| compound | space group | case | theory | theoretical lowest direct bandgap [eV] | experiment |
|---|---|---|---|---|---|
| CsH<sub>2</sub>NaPd | I4mm, tetragonal | +1.5% biaxial strain in the (001) plane, other dimensions held | HSE12s | 1.618 | - |
| AgO<sub>4</sub>SbZn | I-4, tetragonal | - | DFT (r2SCAN) | 1.033 | - |
| Cu<sub>2</sub>Ga<sub>2</sub>STe<sub>3</sub> | C2, monoclinic | -1% biaxial strain in the (001) plane | DFT (LDA) | 0.347 | - |
| SiC | Pmm2 | - | HISS | 1.803 | SiC (3C, F-43m): smallest direct gap = 6.0 eV (298 K) |
| BiCs<sub>2</sub>S<sub>3</sub>SeY | Pm, monoclinic | - | hybrid DFT (HSE06) | 2.903 | - |
| BiIn<sub>3</sub>Se<sub>6</sub> | Pm, monoclinic | - | r²SCAN+D3(BJ)+SOC | 1.268 | - |
| Ba<sub>2</sub>BiO<sub>6</sub>Sc | R-3, rhombohedral | - | TM | 2.048 | - |
| As<sub>2</sub>BeCs<sub>4</sub> | R-3m, rhombohedral | - | DD-RSH-CAM+SOC | 2.303 | - |
| AcCsSeTe | R3m, rhombohedral | +1% uniaxial strain along [11-20] | r²SCAN+D4 | 2.642 | - |
| CdO<sub>3</sub>Ti | R3c, rhombohedral | on the lattice of MgTiO3 | hybrid DFT (HSE06) | 4.075 | unstrained CdO3Ti (Pnma): band gap = 2.8 eV (powder, diffuse reflectance) |
| BiF<sub>6</sub>HgLi | P3, trigonal | -0.5% uniaxial strain along [0001] | DFT (LDA) | 3.765 | - |
| B1 CaO | - | +3% uniaxial strain along [110], other dimensions held | hybrid DFT (HSE06) | 5.598 | unstrained CaO (Fm-3m): smallest direct gap = 7.08 eV (assigned to Γ though others put the least direct gap at X, at an unstated temperature) |